Simulation summary

NiMn2F6 (C2/m, no. 12) by r2SCAN+U => largest local moment 4.26 μ_B, μ0M 0.00 T, ferromagnetic stabilization energy relative to the lowest competing magnetic order -16 meV per magnetic atom
CsAuO2 (Immm, no. 71) by r²SCAN => calculated band-gap energy 1.91 eV
NiAs-type MnSe by HSE => volume per atom 20.2 Å³/atom [experiment: MnSe (P63mc): volume 24.70 Å³/atom (diffraction)]
LiBeH3 (P21, no. 4) by r²SCAN => volume per atom 8.6 Å³/atom [experiment: LiBeH3 (Pnma): volume 6.30 Å³/atom (diffraction)]
ScMoBe4 (P-6m2, no. 187) by rev-vdW-DF2 => formation energy per atom -0.08 eV per atom
Rb4LiCl5 (P4/m, no. 83) by r2SCAN+rVV10 => formation energy per atom -2.21 eV per atom
Na3Co2O4 (C2/c, no. 15) by r²SCAN => volume per atom 12.1 Å³/atom
RbLa3O5 (P63mc) by r²SCAN => volume per atom 18.4 Å³/atom
KMnCl4 (R-3, no. 148) by r2SCAN+U => calculated band-gap energy 1.24 eV
ReFeB (Pnma) by r²SCAN => largest local moment 2.35 μ_B, μ0M 0.00 T, Fermi-level spin polarization magnitude 0.0 %, ferromagnetic stabilization energy relative to the lowest competing magnetic order -12 meV per magnetic atom
EuAu (Pm-3m, no. 221) by GGA-PBE => volume per atom 26.2 Å³/atom
D023 TiAl3 (I4/mmm) by GGA-PBE => volume per atom 15.8 Å³/atom